DFT results

graphite (C) (P63/mmc) by r2SCAN+rVV10 → average volume per atom 8.7 Å³ per atom [experimental value: volume = 8.82 Å³/atom (diffraction)]
HfGeO4 (P2/c) by MACE-MPA-0 (machine-learned potential) → average volume per atom 12.4 Å³ per atom [experimental value: HfGeO4 (I41/a): volume = 10.34 Å³/atom (diffraction)]
In4N3Sb (Pmm2) by DFT (LDA) → average volume per atom 18.7 Å³ per atom
Mg3Sb2 (C2/m) by DFT-r2SCAN → average volume per atom 26.2 Å³ per atom [experimental value: Mg3Sb2 (P-3m1): volume = 26.18 Å³/atom (diffraction)]
rhombohedral MoS2 by PBE+D3(BJ) → average volume per atom 17.2 Å³ per atom [experimental value: volume = 17.61 Å³/atom (diffraction)]
TiSn3O8 (P3m1) by rigid-ion Morse (force field) → average volume per atom 27.5 Å³ per atom
ordered Si0.125Ge0.875 (P-43m) by DFT-PBEsol → average volume per atom 22.6 Å³ per atom
ordered CdTe0.75Se0.25 (P-43m) by BLYP+D3(BJ)+SOC → average volume per atom 33.0 Å³ per atom